According to PBEsol, rhombohedral YAlO₃ in R32 (ε_[11̄00] = +2.4%, uniaxial) has a unit cell dimension a of 5.421 Å, a unit cell dimension c of 13.66 Å, a density ρ of 4.775 g/cm^3, a nearest-neighbor distance averaged over all atoms of 1.998 Å, a shortest center-to-vertex distance in the Al coordination polyhedron of 1.944 Å and a largest Al–ligand distance in the first coordination shell of 2.007 Å. Experiment gives YAlO3 (orthorhombic, Pnma) a density of 5.35 g/cm³ (single crystal, undoped).
At the PBE+U level, monoclinic EuCa₉Mg₅As₁₀ in Cm shows a unit cell dimension a of 21.75 Å, a unit-cell parameter b of 4.334 Å, a unit cell dimension c of 14.34 Å and a β (conventional cell) of 110.1 °.
According to PBE, tetragonal RuNiAl₂ in P4mm has a unit cell dimension a of 3.002 Å, a unit cell dimension c of 17.22 Å, a density ρ of 6.859 g/cm^3 and a nearest-neighbor distance averaged over all atoms of 2.546 Å.
According to PBE, orthorhombic MnFe₂Ni₃ in Pmma (ε_[001] = -0.75%, uniaxial) has a unit cell dimension a of 5.096 Å, a unit-cell parameter b of 2.561 Å, a unit cell dimension c of 10.64 Å, a density ρ of 8.198 g/cm^3, a nearest-neighbor distance averaged over all atoms of 2.525 Å and a shortest center-to-vertex distance in the Mn coordination polyhedron of 2.539 Å.
At the PBEsol level, rhombohedral Cd₇S₅Se₂ in R3m (ε_[11̄00] = +1%, uniaxial) shows a unit cell dimension a of 4.200 Å, a unit cell dimension c of 71.50 Å, a density ρ of 5.078 g/cm^3, a nearest-neighbor distance averaged over all atoms of 2.546 Å, a shortest center-to-vertex distance in the S coordination polyhedron of 2.522 Å and a largest S–ligand distance in the first coordination shell of 2.546 Å.
At the r2SCAN level, ilmenite AgBiO₃ shows a unit cell dimension a of 5.682 Å, a unit cell dimension c of 15.79 Å, a density ρ of 8.232 g/cm^3, a nearest-neighbor distance averaged over all atoms of 2.163 Å, a shortest center-to-vertex distance in the O coordination polyhedron of 2.120 Å and a largest O–ligand distance in the first coordination shell of 2.334 Å. Measurements on AgBiO3 (R-3) find a = 5.641, c = 16.118 Å (neutron powder diffraction) and a density of 8.18 g/cm³ (ilmenite-type, 296 K, from unit cell, neutron powder diffraction).
According to PBE, orthorhombic ordered Hf₀.₅Ti₀.₅O₂ in Pmn2₁ (at 4 gigapascals) has a unit cell dimension a of 3.105 Å, a unit-cell parameter b of 9.420 Å, a unit cell dimension c of 4.702 Å, a density ρ of 7.011 g/cm^3, a nearest-neighbor distance averaged over all atoms of 1.992 Å and a shortest center-to-vertex distance in the Ti coordination polyhedron of 1.938 Å. When Hf0.5Ti0.5O2 (Pbcn) at ambient pressure is measured, the density is 7.21 g/cm³.
At the PBE level, Zr3TiN4 in P4/mmm (-0.75% biaxial strain in the (001) plane) shows a unit cell dimension a of 3.180 Å, a unit cell dimension c of 9.066 Å, a density ρ of 6.839 g/cm^3, a nearest-neighbor distance averaged over all atoms of 2.208 Å, a shortest center-to-vertex distance in the N coordination polyhedron of 2.189 Å and a largest N–ligand distance in the first coordination shell of 2.344 Å.
According to PBEsol, orthorhombic Ba₂SrTi₃O₉ in Amm2 (biaxial ε∥ = +1.2%, (001) plane) has a unit cell dimension a of 3.982 Å, a unit-cell parameter b of 5.686 Å, a unit cell dimension c of 16.78 Å, a density ρ of 5.682 g/cm^3, a nearest-neighbor distance averaged over all atoms of 2.066 Å and a shortest center-to-vertex distance in the Sr coordination polyhedron of 2.621 Å.
According to PBE, Na3Ag2Cl5 in C2/m has a unit cell dimension a of 13.13 Å, a unit-cell parameter b of 4.027 Å, a unit cell dimension c of 9.791 Å, a density ρ of 3.400 g/cm^3, a nearest-neighbor distance averaged over all atoms of 2.815 Å and a β (conventional cell) of 119.3 °.
At the PBE+D3(BJ) level, trigonal ordered In₀.₅Ga₀.₅S₀.₅Se₀.₅ in P3m1 (biaxial ε∥ = -1.2%, (0001) plane) shows a unit cell dimension a of 3.775 Å, a unit cell dimension c of 32.37 Å, a density ρ of 4.915 g/cm^3, a nearest-neighbor distance averaged over all atoms of 2.496 Å, a shortest center-to-vertex distance in the Se coordination polyhedron of 2.474 Å and a largest Se–ligand distance in the first coordination shell of 2.610 Å.
According to PBEsol, tetragonal AuSn₂ in I4/mmm (biaxial ε∥ = -2.4%, (001) plane) has a unit cell dimension a of 3.185 Å, a unit cell dimension c of 13.29 Å, a density ρ of 10.70 g/cm^3, a nearest-neighbor distance averaged over all atoms of 2.984 Å, a shortest center-to-vertex distance in the Au coordination polyhedron of 2.984 Å and a largest Au–ligand distance in the first coordination shell of 3.185 Å. In the lab, unstrained AuSn2 (ε, orthorhombic, Pbca) shows a density of 10.07 g/cm³.
At the PBE+U level, orthorhombic KNa₄CoO₄ in Pmn2₁ shows a unit cell dimension a of 8.191 Å, a unit-cell parameter b of 6.060 Å and a unit cell dimension c of 6.039 Å.
According to PBEsol, monoclinic Ni₃Sn₄ in C2/m (biaxial ε∥ = -3%, (100) plane) has a unit cell dimension a of 12.42 Å, a unit-cell parameter b of 3.913 Å, a unit cell dimension c of 5.032 Å, a density ρ of 9.093 g/cm^3, a nearest-neighbor distance averaged over all atoms of 2.532 Å and a shortest center-to-vertex distance in the Ni coordination polyhedron of 2.502 Å. In the lab, Ni3Sn4 (C2/m) shows a = 12.214, b = 4.06, c = 5.219 Å (diffraction, on the paper's own axes). In the lab, unstrained Ni3Sn4 (C2/m) shows a density of 8.65 g/cm³ (298 K).
According to PBE+D3(BJ), monoclinic Li₂P₃ in C2/m (at 3 gigapascals) has a unit cell dimension a of 5.724 Å, a unit-cell parameter b of 14.97 Å, a unit cell dimension c of 4.285 Å, a density ρ of 2.106 g/cm^3, a nearest-neighbor distance averaged over all atoms of 2.228 Å and a shortest center-to-vertex distance in the Li coordination polyhedron of 2.279 Å.
According to PBEsol, a freestanding sheet of ordered WS₁.₅Se₀.₅ (+1.5% uniaxial strain along the shortest lattice vector) has a unit cell dimension a of 3.225 Å, a unit-cell parameter b of 5.481 Å, a nearest-neighbor distance averaged over all atoms of 2.415 Å, a thickness d from the bottommost to the topmost atom of 3.277 Å, a shortest center-to-vertex distance in the W coordination polyhedron of 2.388 Å and a largest W–ligand distance in the first coordination shell of 2.530 Å.
According to PBE, PdNi3 in C2/m (+0.8% uniaxial strain along [001]) has a unit cell dimension a of 8.109 Å, a unit-cell parameter b of 3.639 Å, a unit cell dimension c of 7.363 Å, a density ρ of 9.674 g/cm^3, a nearest-neighbor distance averaged over all atoms of 2.501 Å and a shortest center-to-vertex distance in the Pd coordination polyhedron of 2.545 Å.
According to PBEsol, CsRbPb2I6 in P4/mmm has a unit cell dimension a of 6.252 Å, a unit cell dimension c of 12.50 Å, a density ρ of 4.737 g/cm^3 and a nearest-neighbor distance averaged over all atoms of 3.382 Å.
At the PBEsol level, tetragonal ordered Sc₀.₈In₀.₂N in I4/mmm shows a unit cell dimension a of 3.185 Å, a unit cell dimension c of 22.66 Å, a density ρ of 5.269 g/cm^3, a nearest-neighbor distance averaged over all atoms of 2.222 Å, a shortest center-to-vertex distance in the Sc coordination polyhedron of 2.197 Å and a largest Sc–ligand distance in the first coordination shell of 2.312 Å.
According to PBEsol, monoclinic Si₂GeC in Cm (ε_[010] = +1%, uniaxial) has a unit cell dimension a of 12.55 Å, a unit-cell parameter b of 3.485 Å, a unit cell dimension c of 6.096 Å, a density ρ of 3.870 g/cm^3, a nearest-neighbor distance averaged over all atoms of 2.039 Å and a shortest center-to-vertex distance in the C coordination polyhedron of 1.898 Å.
According to PBE, monoclinic BaCuB₂O₅ in C2 has a unit cell dimension a of 6.494 Å, a unit-cell parameter b of 9.254 Å, a unit cell dimension c of 4.124 Å, a density ρ of 4.081 g/cm^3, a nearest-neighbor distance averaged over all atoms of 1.587 Å and a β (conventional cell) of 96.69 °. When BaCuB2O5 (C2) is measured, a = 6.485, b = 9.165, c = 3.971 Å (on the paper's own axes).
According to PBEsol, cubic NaBaCeSbO₆ in F4̄3m (ε_[111] = -0.5%, uniaxial) has a unit cell dimension a of 8.389 Å, a density ρ of 5.831 g/cm^3 and a mean transverse normal strain of 0.221 %.
At the rev-vdW-DF2 level, FeCoSeTe in Pmm2 (-1.5% biaxial strain in the (001) plane) shows a unit cell dimension a of 3.659 Å, a unit-cell parameter b of 3.667 Å, a unit cell dimension c of 5.729 Å, a density ρ of 6.942 g/cm^3, a nearest-neighbor distance averaged over all atoms of 2.331 Å and a shortest center-to-vertex distance in the Te coordination polyhedron of 2.462 Å.
According to rev-vdW-DF2, trigonal ordered MoS₀.₅Te₁.₅ in P3m1 (biaxial ε∥ = +1%, (0001) plane) has a unit cell dimension a of 3.472 Å, a unit cell dimension c of 13.54 Å, a density ρ of 7.125 g/cm^3, a nearest-neighbor distance averaged over all atoms of 2.639 Å, a shortest center-to-vertex distance in the Mo coordination polyhedron of 2.467 Å and a largest Mo–ligand distance in the first coordination shell of 2.739 Å.